DFT results

formula & space group & system & functional & remark & volume per atom [Å3/atom] & experiment \\
\hline
orthorhombic Zn3LaSi & No. 42 & - & SevenNet-0 (machine-learned potential) & - & 19.0 & - \\
cubic dimagnesium carbide & No. 225 & - & AFQMC & - & 13.4 & - \\
trigonal Zn5BeS3Te3 & No. 156 & - & vdW-DF3-opt1 & - & 22.7 & - \\
orthorhombic SnPdSb2 & No. 65 & - & LDA & - & 23.9 & - \\
PrYO2 & R-3m & - & MACE-MPA-0 (machine-learned potential) & - & 20.8 & - \\
triclinic SnInAgTe3Se & No. 1 & - & r2SCAN & - & 33.6 & - \\
hexagonal PbSn2Si & No. 187 & -2% uniaxial strain along [0001] & r2SCAN+SOC & - & 32.0 & - \\
Co3Al & Fm-3m & - & HSE06 & - & 11.9 & - \\
hexagonal yttrium fluoroselenide & No. 194 & - & PBEsol & - & 17.8 & YSeF (Pnma): volume 21.28 Å³/atom (diffraction) \\
rhombohedral Ni3Co & No. 166 & +2.4% biaxial strain in the (0001) plane & HISS & doubtful: it relaxed to a cell whose proportions differ from the given one's by over 8% & 12.8 & - \\
cubic Al4TiHf & No. 216 & - & PBEsol & - & 16.3 & - \\
KInCl3 & R3 & +0.5% biaxial strain in the (0001) plane & PBEsol & - & 30.9 & - \\
orthorhombic CuAg4NCl2 & No. 71 & - & r2SCAN & - & 19.7 & - \\
MgCd3S2Te2 & P3m1 & - & HSE06 & - & 29.7 & - \\
monoclinic Y6P3TeSe2 & No. 12 & - & vdW-DF3-opt1 & - & 23.6 & - \\
IrAsTe & Pca21 & - & PBEsol & - & 19.6 & - \\
tetragonal BiCdCs & No. 129 & - & LDA & - & 35.4 & - \\
SrPd2P4 & I4/mmm & - & PBEsol & - & 19.0 & - \\
cubic ZnPdRhMg & No. 216 & - & rSCAN & - & 14.3 & - \\
monoclinic Hg4Be2TeSe5 & No. 8 & - & HSE06 & - & 25.4 & - \\
rhombohedral RaPH & No. 160 & - & PBEsol & - & 25.8 & - \\
BaSr2Ga3 & P-1 & - & WC & - & 33.9 & - \\
monoclinic ScGe2SbSe4S & No. 8 & - & PET-OMat-S (machine-learned potential) & - & 25.3 & - \\
tetragonal MoCs2F5 & No. 123 & +1.5% biaxial strain in the (001) plane & PET-OMat-S (machine-learned potential) & not the ground state & 25.3 & - \\